PBEsol, with HSE06's band energies gives MgBiSbO6 [P42nm] (carriers: electrons) an electron mobility μ_e along the most favorable axis, from full electron–phonon matrix elements of 370 cm²/Vs, a μ_e ⊥ c (tetragonal, trigonal or hexagonal) of 280 cm²/Vs, an electron mobility along the c axis of a tetragonal, trigonal or hexagonal crystal of 370 cm²/Vs, an electron mobility weighted by the density-of-states effective mass to the power 3/2 of 44 cm²/Vs, an electron momentum scattering time of 50 fs and an abs(S) at n_e = 10¹⁸ cm⁻³ (same model) of 280 uV/K.

harmonic phonons (r2SCAN+U, with PBEsol+U's Born charges) gives MnAl2O4 spinel [Fd-3m] (element: Al) a softest zone-centre optic mode frequency (r²SCAN+U, negative when imaginary) of 201 cm^-1, a highest zone-centre mode frequency from r²SCAN+U, neglecting LO–TO splitting of 780 cm^-1, a r2SCAN+U frequency of the lowest cell-doubling zone-boundary phonon (imaginary modes listed as negative) of 109 cm^-1, an imaginary soft-mode frequency from r2SCAN with a Hubbard U correction (most negative value, 0 if none) of 0 cm^-1, a maximum phonon frequency (r2SCAN+U) of 798 cm^-1 and an average phonon frequency (r2SCAN+U) of 439 cm^-1. When MnAl2O4 (Fd-3m) is measured, the highest zone-centre phonon is 775 cm⁻¹ (single crystal, Raman).

r2SCAN meta-GGA gives AlGa3Cu4Se8 [P-4] a shear modulus of elasticity of 32 GPa and a Young modulus of 83 GPa.

r2SCAN meta-GGA gives the In2B3Se3 (01-1) surface [P-1] (remark: perhaps lowered by a distortion) a surface energy per unit area of 0.18 J/m^2.